{"formula": "GaAl3N4", "sg": "Cm", "case": "-1.5% biaxial strain in the (001) plane", "xc": "PET-OMAD-S (machine-learned potential)", "strain energy [meV atom⁻¹]": 5.607, "direction-averaged in-plane stress σip (positive for tension) [GPa]": -5.736}
{"formula": "TiPtSi", "sg": "Pnma", "case": "+2% biaxial strain in the (010) plane, other dimensions held", "xc": "DFT-PBE", "theoretical Eg [eV]": 0.00}
{"formula": "Cd1 Se2 Zn1", "sg": "P3m1", "case": "+1.2% equibiaxial strain in (0001)", "experimental value": "unstrained Cd1 Se2 Zn1 (alloy, F-43m): band gap 2.1 eV (experimental value quoted from Adachi's 2009 compilation)", "xc": "DFT-PBE", "theoretical smallest direct gap [eV]": 0.659}
{"formula": "barium disilicide", "sg": "P6/mmm", "case": "under 2 GPa", "xc": "r2SCAN+D3(BJ)", "DOS near EF (about ±0.2 eV) [states/eV per atom]": 0.541}
{"formula": "Fe3PtB4", "sg": "Imm2", "xc": "DFT-PBE", "net magnetization [Bohr magnetons per atom]": 0.46}
{"formula": "Al1 Be1", "sg": "P-6m2", "xc": "revPBE", "DOS near EF (about ±0.2 eV) [states/eV per atom]": 0.368, "average Fermi velocity [10⁵ m/s]": 12.15}
{"formula": "Cr3 O8 W1", "sg": "Pm", "case": "-1.5% equibiaxial strain in (001)", "xc": "DFT-PBE", "V/N [Å^3/atom]": 11.1}
{"formula": "Ba1 Cd1 O3 Sr1", "sg": "Imm2", "xc": "revTPSS", "remark": "doubtful: it includes the strain energy of another functional's geometry", "formation enthalpy [eV/atom]": -2.02}
{"formula": "Bi1 Li2 Nb1 O6", "sg": "R-3", "case": "+2.25% equibiaxial strain in (0001)", "xc": "DFT-PBE", "strain energy [meV atom⁻¹]": 6.413, "direction-averaged in-plane stress σip (positive for tension) [GPa]": 4.075}
{"formula": "tetragonal CuMnAs", "sg": "P4/nmm", "case": "+3% biaxial strain in the (001) plane", "xc": "DFT-PBE", "V/N [Å^3/atom]": 15.1}
{"formula": "Rb3 Sb1 Se4", "sg": "I-42m", "xc": "PET-OMat-S (machine-learned potential)", "formation enthalpy [eV/atom]": -0.77}
{"formula": "Ge1 Pd3 Sn1 Zn3", "sg": "Pm", "case": "+2.4% equibiaxial strain in (001)", "xc": "DFT-PBEsol", "unit cell dimension a [angstrom]": 4.835, "lattice parameter b [angstrom]": 4.577, "length of lattice vector c [angstrom]": 5.608, "D_calc [g cm⁻³]": 9.461, "average distance from each atom to its closest neighbor [angstrom]": 2.668, "shortest center-to-vertex distance in the Ge coordination polyhedron [angstrom]": 2.692}